Calculated properties

MACE-MPA-0+D3(BJ) (machine-learned potential) run on InAlPSb [R3m], -1% uniaxial strain along [11-20] finished: mean atomic volume = 26.9 Å^3/atom
DFT-r2SCAN run on dhcp Al, under biaxial strain of +3% in the (0001) plane, other dimensions fixed (remark: without LO-TO splitting) finished: maximum zone-center phonon frequency (no LO-TO splitting) = 322 1/cm
DFT-PBEsol run on Ta3SnS6 [No. 193] finished: unit-cell edge length a = 5.729 Å, cell length c = 14.49 Å, density = 6.884 g/cm^3, ⟨dNN⟩ = 2.496 Å
DFT (LDA) run on Li2CuO2 [No. 15], [100] axis strained uniaxially by -1.5% finished: mean atomic volume = 9.5 Å^3/atom [observed: unstrained Li2CuO2 (Immm): volume 9.62 Å³/atom (diffraction)]
MACE-MPA-0 (machine-learned potential) run on HfGeO4 [No. 125] finished: mean atomic volume = 10.4 Å^3/atom [observed: HfGeO4 (I41/a): volume 10.34 Å³/atom (diffraction)]
DFT-PBEsol run on MnIr3 [No. 63], -1% (001) biaxial strain finished: mean atomic volume = 13.2 Å^3/atom
PET-OMAD-S (machine-learned potential) run on Sn2S3Te [No. 166], [11-20] axis strained uniaxially by +1% finished: strain energy per atom = 0.407 meV/atom, axial stress under uniaxial loading (tensile positive) = 0.505 GPa
DFT-PBE run on Ga [Cmce] finished: average DOS within approximately ±0.2 eV of the Fermi level = 0.227 states/eV per atom, average vF = 7.569 10⁵ m/s
DFT-r2SCAN run on K6Si2O7 [No. 14], +3% (100) biaxial strain finished: mean atomic volume = 17.6 Å^3/atom [observed: unstrained K6Si2O7 (P21/c): volume 17.05 Å³/atom (diffraction)]
r2SCAN+D3(BJ) run on TiBr4 [C2/c], -2.4% biaxial strain in the (001) plane finished: longest Ti–neighbour distance in the first coordination sphere = 2.709 Å, strain perpendicular to the (001) plane = 1.025 %
r2SCAN+D3(BJ) run on rock-salt ZnSe finished: polycrystalline longitudinal elastic wave velocity vl = 4.705 km s⁻¹, polycrystalline transverse sound velocity = 2.608 km s⁻¹, elastic-constant Debye temperature TD = 327.6 K [observed: ZnSe (F-43m): longitudinal speed of sound 4.58 km/s, transverse speed of sound 2.46 km/s; ZnSe (cubic, F-43m): Debye temperature 270 K (single crystal)]
PET-MAD-S 1.6 (machine-learned potential) run on InAlSb2 [No. 160] finished: lowest optical phonon frequency at Γ (imaginary shown as negative) = 39.39 1/cm
rev-vdW-DF2 run on SnGeSSe [No. 26], -2% (001) biaxial strain (remark: doubtful: the gap is so narrow that the bands may be inverted) finished: directionally averaged hole effective mass (harmonic mean) = 0.316 mₑ
PET-OMat-S (machine-learned potential) run on C15 HfZn2 finished: lowest optical phonon frequency at Γ (imaginary shown as negative) = 99.83 1/cm
MACE-MPA-0 (machine-learned potential) run on CuAlC2O6 [No. 148], +1.5% (0001) biaxial strain finished: lowest optical phonon frequency at Γ (imaginary shown as negative) = 81.10 1/cm
DFT-PBEsol run on Fe3GaC [No. 221], NSP calculation (remark: doubtful) finished: average DOS within approximately ±0.4 eV of the Fermi level = 1.272 states/eV per atom
DFT-PBEsol run on Be2RuPt [No. 123], at 6 GPa (remark: without LO-TO splitting) finished: maximum zone-center phonon frequency (no LO-TO splitting) = 523 1/cm
DFT (LDA) run on Sc2Ge2Te5 [No. 164] finished: electron band mass = 0.48 mₑ
DFT-PBEsol run on NaBiS2 [No. 166], +1.6% (0001) biaxial strain (remark: without LO-TO splitting) finished: maximum zone-center phonon frequency (no LO-TO splitting) = 246 1/cm
SCAN run on Ca2Nb2O7 [No. 36] (remark: doubtful: it includes the strain energy of another functional's geometry) finished: formation energy from the elements = -3.26 eV/atom [observed: Ca2Nb2O7 (P21): formation enthalpy -3346 kJ/mol (298.15 K)]
PET-OMAD-S (machine-learned potential) run on Y3ScIn2N6 [No. 47], +2% (001) biaxial strain finished: mean atomic volume = 13.7 Å^3/atom
PET-OMAD-S (machine-learned potential) run on LiMg2Pt [No. 225], -1% (111) biaxial strain finished: lowest optical phonon frequency at Γ (imaginary shown as negative) = 155.9 1/cm
DFT-PBE run on KScPBr [R3m] finished: VRH shear modulus G = 17.65 GPa, VRH Young's modulus = 45.07 GPa, elastic stiffness c11 = 62.03 GPa, elastic stiffness c12 = 25.89 GPa, elastic stiffness c13 = 17.35 GPa
DFT-r2SCAN run on Fe3Pt2 [No. 123], moments aligned ferromagnetically finished: average DOS within approximately ±0.4 eV of the Fermi level = 0.566 states/eV per atom, spin polarisation in the vicinity of the Fermi level = -53.59 %, largest on-site spin moment = 3.229 μ_B